Computed values

According to GGA-PBEsol, BaSrW2O6 in P4/mmm has a density of 8.921 g/cm³, a mean distance to the nearest neighbour of 2.158 Å, a lattice constant a of 4.002 Å, a lattice constant c of 8.003 Å and a mean distance from W to its 6 nearest neighbours of 2.001 Å.
According to r2SCAN+D3(BJ), Hf2S2TeSe in Cm (1/1 superlattice) has a density of 6.773 g/cm³, a mean distance to the nearest neighbour of 2.609 Å, a lattice constant a of 14.13 Å, a lattice constant b of 3.729 Å, a lattice constant c of 6.448 Å and a β of the conventional cell of 115.0 °.
According to PBE+D3(BJ), CaMgCd2Cl8 in P2_1/m (2/2 superlattice) has a density of 3.205 g/cm³, a mean distance to the nearest neighbour of 2.604 Å, a lattice constant a of 6.642 Å, a lattice constant b of 3.842 Å, a lattice constant c of 23.36 Å and a β of the conventional cell of 95.34 °.
As measured, PdSi (Pnma) has a density of 7.76 g/cm³ (MnP type) and a = 5.65, b = 3.4, c = 6.15 Å (powder, X-ray diffraction, on the paper's own axes). At the GGA-PBE level, MnP-type PdSi shows a density of 7.397 g/cm³, a mean distance to the nearest neighbour of 2.462 Å, a lattice constant a of 5.666 Å, a lattice constant b of 3.443 Å, a lattice constant c of 6.191 Å and a mean distance from Si to its 8 nearest neighbours of 2.597 Å.
At the GGA-PBE level, CrFeCN in P3m1 (1 + 1 superlattice) shows a density of 5.798 g/cm³, a mean distance to the nearest neighbour of 1.906 Å, a lattice constant a of 3.301 Å, a lattice constant c of 4.061 Å, a mean distance from N to its 4 nearest neighbours of 1.932 Å and a mean distance from C to its 4 nearest neighbours of 1.935 Å.
As measured, TaN (phase not stated) has a density of 14.1 g/cm³ (X-ray density). According to GGA-PBE, TaN in I4_1md has a density of 14.79 g/cm³, a mean distance to the nearest neighbour of 2.227 Å, a lattice constant a of 2.917 Å, a lattice constant c of 10.29 Å and a mean distance from Ta to its 6 nearest neighbours of 2.240 Å.
According to GGA-PBE, ZrSnS2Se2 in C2 (1 + 1 superlattice) has a density of 3.567 g/cm³, a mean distance to the nearest neighbour of 2.470 Å, a lattice constant a of 8.705 Å, a lattice constant b of 10.54 Å, a lattice constant c of 6.109 Å and a β of the conventional cell of 134.2 °.
At the GGA-PBE level, Ta2NbVC4 in P-6m2 (2 + 2 superlattice) shows a density of 10.35 g/cm³, a mean distance to the nearest neighbour of 2.227 Å, a lattice constant a of 3.015 Å, a lattice constant c of 22.57 Å, a mean distance from Nb to its 6 nearest neighbours of 2.266 Å and a mean distance from V to its 6 nearest neighbours of 2.170 Å.
According to r²SCAN, Cd4TeSSe2 in P3m1 (2/2 superlattice) has a density of 5.397 g/cm³, a mean distance to the nearest neighbour of 2.640 Å, a lattice constant a of 4.371 Å, a lattice constant c of 28.54 Å, a mean distance from S to its 4 nearest neighbours of 2.600 Å and a mean distance from Te to its 4 nearest neighbours of 2.788 Å.
At the r²SCAN level, Ni2SnBi in P-6m2 (1/1 superlattice) shows a density of 10.26 g/cm³, a mean distance to the nearest neighbour of 2.577 Å, a lattice constant a of 4.023 Å, a lattice constant c of 5.138 Å, a mean distance from Bi to its 6 nearest neighbours of 2.671 Å and a mean distance from Sn to its 6 nearest neighbours of 2.638 Å.
At the GGA-PBEsol level, HfCd2 in Fd-3m shows a density of 11.06 g/cm³, a mean distance to the nearest neighbour of 2.936 Å, a lattice constant a of 7.853 Å and a mean distance from Cd to its 6 nearest neighbours of 2.776 Å.
According to GGA-PBE, TaNbC2 in P-6m2 has a density of 10.64 g/cm³, a mean distance to the nearest neighbour of 2.273 Å, a lattice constant a of 3.054 Å, a lattice constant c of 11.51 Å and a mean distance from C to its 6 nearest neighbours of 2.276 Å.
At the GGA-PBE level, Ga2AsP in P-4m2 (2 + 2 superlattice) shows a density of 4.580 g/cm³, a mean distance to the nearest neighbour of 2.428 Å, a lattice constant a of 3.978 Å, a lattice constant c of 11.24 Å, a mean distance from P to its 4 nearest neighbours of 2.405 Å and a mean distance from As to its 4 nearest neighbours of 2.467 Å.
At the GGA-PBEsol level, ZrWN2 in P-3m1 (1/1 superlattice) shows a density of 11.56 g/cm³, a mean distance to the nearest neighbour of 2.208 Å, a lattice constant a of 2.923 Å, a lattice constant c of 5.884 Å, a mean distance from W to its 6 nearest neighbours of 2.176 Å and a mean distance from Zr to its 6 nearest neighbours of 2.304 Å.
In experiments on TiAl (P4/mmm), the density is 3.91 g/cm³. According to GGA-PBEsol, TiAl in P-3m1 (2/2 superlattice) has a density of 3.789 g/cm³, a mean distance to the nearest neighbour of 2.772 Å, a lattice constant a of 2.921 Å, a lattice constant c of 8.880 Å, a mean distance from Ti to its 12 nearest neighbours of 2.853 Å and a mean distance from Al to its 12 nearest neighbours of 2.856 Å.
According to PBE+D3(BJ), In2Al2SSe3 in P3m1 has a density of 4.458 g/cm³, a mean distance to the nearest neighbour of 2.523 Å, a lattice constant a of 3.817 Å, a lattice constant c of 16.31 Å and a mean distance from Al to its 4 nearest neighbours of 2.485 Å.